DFT results

Q: What does HSE06+D3 give for monoclinic CaGeO5Zr (C2/c, No. 15)?
A: The average volume per atom is 13.1 Å³ per atom.

Task: estimate the r²SCAN result for monoclinic Ga4GeNb4O48Sb4Sc4Ti7 (Cm, No. 8).
Answer: average volume per atom 11.0 Å³ per atom

Task: estimate the r2SCAN+U result for orthorhombic MoO3Y (Pnma, No. 62).
Answer: average volume per atom 12.4 Å³ per atom

Q: What does r2SCAN+rVV10 give for MgAl(BO3)(CO3) (R3)?
A: The average volume per atom is 8.6 Å³ per atom.

Task: estimate the r²SCAN result for cubic Co2InY (Fm-3m, No. 225).
Answer: average volume per atom 17.5 Å³ per atom

Task: estimate the GGA-PBEsol result for rhombohedral B2CNbV (R3m, No. 160).
Answer: average volume per atom 9.0 Å³ per atom

Task: estimate the r2SCAN+rVV10 result for tetragonal AgIn2LiTe4 (I-4, No. 82).
Answer: average volume per atom 33.0 Å³ per atom

Task: estimate the r²SCAN result for Ir5Si3 (R-3m).
Answer: average volume per atom 14.3 Å³ per atom

Task: estimate the r²SCAN result for monoclinic Co4RbTe4 (C2/m, No. 12).
Answer: average volume per atom 25.9 Å³ per atom

Task: estimate the r2SCANh result for monoclinic GeIn2MgN4 (Pc, No. 7).
Answer: average volume per atom 13.4 Å³ per atom

Task: estimate the r²SCAN result for orthorhombic NiP4Si3 (Pmc21, No. 26).
Answer: average volume per atom 17.3 Å³ per atom
Measurements on NiP4Si3 (I-42m) find a volume of 17.22 Å³/atom (diffraction).

Task: estimate the r²SCAN result for rhombohedral Mg19N18Zn8 (R3m, No. 160).
Answer: average volume per atom 12.2 Å³ per atom